Simulation summary

We ran HSEsol on Al2Ga3As4Sb [R3m] and found that its computed widest gap near the Fermi level is 0.741 eV and its computed gap between filled and empty levels is 0.741 eV.
We ran r2SCAN0 on Zn4Si3GeN8 [P1] and found that its computed widest gap near the Fermi level is 5.654 eV and its computed gap between filled and empty levels is 5.654 eV.
When a neutral cesium-on-rubidium antisite defect in RbCs2I3 [I4/mmm] (30-atom supercell) is calculated with GGA-PBEsol, the computed widest gap near the Fermi level is 3.853 eV and the computed gap between filled and empty levels is 3.853 eV.
We ran HSE06@PBE on a neutral O vacancy (2-fold site) in Au2O3 [Fdd2] (30-atom cell) and found that its computed widest gap near the Fermi level is 1.794 eV and its computed gap between filled and empty levels is 1.794 eV.
When a neutral sulfur-on-tin antisite defect (next to 6 S) in Sn4S7Se [R3m] (24-atom supercell) is calculated with HSE, the computed widest gap near the Fermi level is 1.655 eV and the computed gap between filled and empty levels is 1.655 eV.
When S substituting for Se (site 5 of 5) in CdZn4Se5 [Cm] (1 in 15) is calculated with r²SCAN, the computed widest gap near the Fermi level is 1.579 eV and the computed gap between filled and empty levels is 1.579 eV. Experimentally, Cd0.2Zn0.8Se (alloy, zincblende, F-43m) has a band gap of 2.37 eV (film, 300 K, spectroscopic ellipsometry).
When InAlO3 [R32] is calculated with GGA-PBEsol, the computed widest gap near the Fermi level is 2.470 eV and the computed gap between filled and empty levels is 2.470 eV.
We ran HSE06@PBE on a silver-on-magnesium substitution in ZnMgO2 [P-4m2] (1/8 substitution) and found that its computed widest gap near the Fermi level is 1.753 eV, its computed gap between filled and empty levels is 1.085 eV, its net spin moment of the cell is 1 μB and its largest spin moment on one atom is 0.323 μB. Measurements on Mg0.5Zn0.5O (alloy) find a band gap of 4.5 eV (film, metastable solid solution).
We ran TPSS on a neutral P vacancy (next to 3 Ca and 6 Li) in LiCaP [P31m] (27-atom cell) and found that its computed widest gap near the Fermi level is 0.675 eV and its computed gap between filled and empty levels is 0.000 eV.
We ran PBE0 on a neutral sulfur-site vacancy in MoWS2Te2 [P-6m2] (24-atom supercell) and found that its computed widest gap near the Fermi level is 0.589 eV, its computed gap between filled and empty levels is 0.589 eV, its net spin moment of the cell is 0.003 μB and its largest spin moment on one atom is 0.006 μB.
We ran WC on lanthana [C2/m] (-2.4% biaxial strain in the (10-10) plane) and found that its computed widest gap near the Fermi level is 3.616 eV and its computed gap between filled and empty levels is 3.616 eV. Experimentally, unstrained La2O3 (P-3m1) has a band gap of 6.0 eV (approximate).
We ran rVV10 on a neutral tellurium-site vacancy (site 7 of 7) in GeBi2Sb2Te7 [P3m1] (48-atom supercell) and found that its computed widest gap near the Fermi level is 0.316 eV and its computed gap between filled and empty levels is 0.316 eV.